DFT results

PBE run on TiGeSi in C2/c finished: volume = 15.2 Å^3/atom
PBE run on Pb2 S1 Se1 in R-3m finished: volume = 29.1 Å^3/atom
PET-OMat-S (machine-learned potential) run on 9R Li in R-3m finished: volume = 20.0 Å^3/atom [experiment: volume 21.06 Å³/atom (20 K, diffraction)]
SevenNet-l3i5+D3(BJ) (machine-learned potential) run on alpha-cristobalite SiO2 in P4_12_12 finished: volume = 14.0 Å^3/atom [experiment: volume 14.36 Å³/atom (301 K, diffraction)]
PET-OMat-S (machine-learned potential) run on Mg1 S1 Se1 Zn1 in P3m1 finished: volume = 23.4 Å^3/atom
PBEsol run on hexagonal Ce2O3 finished: volume = 14.8 Å^3/atom [experiment: Ce2O3 (P321): volume 15.80 Å³/atom (diffraction)]
PBEsol run on corundum-type In2O3 in R-3c finished: volume = 13.0 Å^3/atom [experiment: volume 12.61 Å³/atom (diffraction)]
r2SCAN run on HfTaNbC3 in Imm2 finished: volume = 11.6 Å^3/atom
LDA run on Al1 O3 Sc1 in R3c finished: volume = 9.5 Å^3/atom [experiment: Al1 O3 Sc1 (Pnma): volume 9.30 Å³/atom (diffraction)]
rigid-ion Morse (force field) run on ilmenite NiTiO3 in R-3 finished: volume = 10.4 Å^3/atom [experiment: volume 10.11 Å³/atom (diffraction)]
PBE run on chalcopyrite BeGeAs2 finished: volume = 20.3 Å^3/atom
PET-OMat-S (machine-learned potential) run on Al2 N1 P1 in P3m1 finished: volume = 15.3 Å^3/atom